When monoclinic NbPtAg<sub>3</sub>Pd in C2/m, no. 12 is calculated with SevenNet-0 (machine-learned potential), the bulk modulus B is 145 GPa. When NbWMo2Co12 in P-6m2 is calculated with PET-OMat-S (machine-learned potential), the bulk modulus B is 230 GPa. We ran LDA on rhombohedral WTi<sub>2</sub>Mo<sub>2</sub>C<sub>5</sub> in R3m, no. 160 (biaxial ε<sub>∥</sub> = -3.6%, (0001) plane) and found that its average DOS within approximately ±0.2 eV of the Fermi level is 0.434 states/eV per atom. When tetragonal La<sub>2</sub>Ti<sub>2</sub>O<sub>5</sub>Se<sub>2</sub> in I4/mmm, no. 139 is calculated with MACE-MPA-0+D3(BJ) (machine-learned potential), the bulk modulus B is 118 GPa. When cubic Ir<sub>7</sub>Cd in Fm-3m, no. 225 (cell parameters taken from Ir<sub>7</sub>Ga) is calculated with HSE06, the arithmetic mean of the Voigt and Reuss shear moduli is 215.2 GPa, the modulus of elasticity (Hill average) is 547.2 GPa, the elastic constant C<sub>11</sub> is 613.0 GPa, the elastic constant C<sub>12</sub> is 291.1 GPa, the elastic constant C<sub>44</sub> is 261.5 GPa and the polycrystalline Poisson's ratio ν (Hill average) is 0.271. When L12 FePd<sub>3</sub> is calculated with EAM (force field), the mean atomic volume is 14.0 Å³/atom. When trigonal Zn<sub>3</sub>Al<sub>3</sub>Si<sub>2</sub>TaO<sub>14</sub> in P321, no. 150 is calculated with PBEsol, the average electron effective mass is 0.42 m₀. We ran HSE06 on trigonal Cd<sub>3</sub>Mg<sub>3</sub>S<sub>2</sub>Se<sub>4</sub> in P3m1, no. 156 and found that its mean atomic volume is 26.4 Å³/atom. We ran LDA (VWN) on tetragonal Ti<sub>7</sub>Ru in I4/mmm, no. 139 and found that its average DOS within approximately ±0.2 eV of the Fermi level is 1.757 states/eV per atom. When B2 plutonium monotelluride is calculated with WC, the average DOS within approximately ±0.2 eV of the Fermi level is 1.986 states/eV per atom, the Fermi velocity averaged over the Fermi surface is 0.953 10⁵ m/s, the spin polarization around the Fermi energy is 93.88 % and the maximum atom-resolved spin moment is 5.309 μ_B. We ran r²SCAN on rhombohedral Sr<sub>3</sub>Ca<sub>5</sub>Ni<sub>2</sub>S<sub>12</sub> in R32, no. 155 (biaxial ε<sub>∥</sub> = -0.8%, (11-20) plane) and found that its mean atomic volume is 21.8 Å³/atom. We ran HSEsol on monoclinic Ce<sub>2</sub>Ru<sub>2</sub>Al<sub>2</sub>C in C2/m, no. 12 (uniaxially strained by -1.5% along [100]) and found that its calculated bandgap energy is 0.00 eV. We ran PBEsol on orthorhombic MoCu<sub>3</sub> in Pmmn, no. 59 and found that its average DOS within approximately ±0.2 eV of the Fermi level is 0.874 states/eV per atom. We ran PBEsol on elpasolite Cs<sub>2</sub>KGaF<sub>6</sub> (+3% strain along [001], no Poisson relaxation) and found that its strain energy per atom is 2.443 meV/atom and its uniaxial stress (+ tensile, − compressive) is 1.826 GPa. When trigonal BaSrRu<sub>2</sub>O<sub>6</sub> in P3m1, no. 156 is calculated with vdW-DF2, the calculated bandgap energy is 0.00 eV. We ran r²SCAN on rhombohedral ZnIn<sub>2</sub>SnO<sub>6</sub> in R3, no. 146 and found that its average electron effective mass is 0.20 m₀. We ran RPA@r2SCAN on stannite-type MgCu<sub>2</sub>SnS<sub>4</sub> and found that its E<sub>form</sub> is -0.84 eV per atom. We ran PBEsol on tetragonal Y<sub>2</sub>AuPt<sub>3</sub> in P4mm, no. 99 and found that its D<sub>calc</sub> is 13.94 g/cm^3, its mean NN distance is 2.895 angstrom, its unit cell dimension a is 3.590 angstrom, its cell parameter along the c axis is 8.874 angstrom and its avg. NN distance at the Pt site (10 neighbors) is 2.938 angstrom. We ran rVV10 on tetragonal FePdP in P4/nmm, no. 129 and found that its elastic constant C<sub>13</sub> is 145.5 GPa, its elastic constant C<sub>33</sub> is 278.3 GPa, its elastic constant C<sub>44</sub> is 27.00 GPa, its maximum atom-resolved spin moment is 0.134 μ_B, its polycrystalline Poisson's ratio ν (Hill average) is 0.370 and its longitudinal sound velocity v<sub>l</sub> (polycrystalline) is 5.205 km s⁻¹. When orthorhombic IrCo<sub>5</sub>Ni in Cmmm, no. 65 (biaxial ε<sub>∥</sub> = +1%, (100) plane) is calculated with PBEsol, the first-shell Co bond distance (max.) is 2.558 angstrom and the perpendicular strain ε<sub>⊥</sub> along the (100) normal is -1.123 %. When A-type gadolinium oxide (biaxial ε<sub>∥</sub> = -0.8%, (11-20) plane) is calculated with PBEsol, the directionally averaged hole effective mass (harmonic mean) is 1.014 m₀, the maximum atom-resolved spin moment is 6.777 μ_B, the strain energy per atom is 1.173 meV/atom and the average in-plane stress (tensile positive) is -1.508 GPa. We ran HSE06 on tetragonal Co<sub>8</sub>Cu in I4/mmm, no. 139 (remark: doubtful: it relaxed to a cell whose proportions differ from the given one's by over 8%) and found that its magnetization M is 1.82 Bohr magnetons per atom. When monoclinic C<sub>2</sub>CuN<sub>2</sub>Se<sub>2</sub> in C2/m, no. 12 (at 1 gigapascals) is calculated with LDA, the mean atomic volume is 15.9 Å³/atom. When AuZn5 in Amm2 is calculated with PET-MAD-S 1.6 (machine-learned potential) (remark: without LO-TO splitting), the maximum zone-center phonon frequency (no LO-TO splitting) is 211 cm^-1. We ran r²SCAN on orthorhombic Mn<sub>2</sub>CoSi<sub>3</sub> in Cmmm, no. 65 (uniaxially strained by +3% along [100]) (remark: doubtful: the average over energy may be far from the value at the Fermi level itself, and can even change the other way) and found that its average DOS within approximately ±0.4 eV of the Fermi level is 0.373 states/eV per atom. When SrMnSb in P4/nmm (at 4.5 GPa) is calculated with PBEsol, the average DOS within approximately ±0.2 eV of the Fermi level is 0.932 states/eV per atom, the spin polarization around the Fermi energy is -72.67 %, the arithmetic mean of the Voigt and Reuss shear moduli is 25.59 GPa, the modulus of elasticity (Hill average) is 68.22 GPa, the elastic constant C<sub>11</sub> is 105.5 GPa and the elastic constant C<sub>12</sub> is 36.96 GPa. When 1T-platinum disulfide (under +1.12% shear between [1-100] and [0001]) is calculated with rVV10, the strain energy per atom is 0.202 meV/atom and the τ is 0.300 GPa. We ran SCAN on orthorhombic PdSiS in Pca2<sub>1</sub>, no. 29 and found that its calculated bandgap energy is 0.65 eV. We ran HSE06 on monoclinic CsK<sub>2</sub>Au<sub>3</sub>C<sub>6</sub> in C2/m, no. 12 and found that its calculated lowest direct bandgap is 3.184 eV and its directionally averaged hole effective mass (harmonic mean) is 0.736 m₀. We ran SevenNet-0 (machine-learned potential) on TiIr in Pm-3m (at 8 GPa) and found that its mean atomic volume is 14.7 Å³/atom. As measured, TiIr (P4/mmm) at ambient pressure has a volume of 14.74 Å³/atom (diffraction). When Cr3Te2Se2 in C2/m is calculated with PBEsol, the average DOS within approximately ±0.2 eV of the Fermi level is 0.499 states/eV per atom, the spin polarization around the Fermi energy is 79.23 %, the arithmetic mean of the Voigt and Reuss shear moduli is 27.83 GPa, the modulus of elasticity (Hill average) is 70.53 GPa, the maximum atom-resolved spin moment is 3.411 μ_B and the polycrystalline Poisson's ratio ν (Hill average) is 0.267. We ran PBEsol on monoclinic CoNiGa<sub>2</sub> in Pm, no. 6 and found that its D<sub>calc</sub> is 8.783 g/cm^3, its mean NN distance is 2.350 angstrom, its unit cell dimension a is 2.684 angstrom, its unit-cell edge length b is 3.955 angstrom, its cell parameter along the c axis is 4.767 angstrom and its conventional unit-cell parameter β is 106.1 °.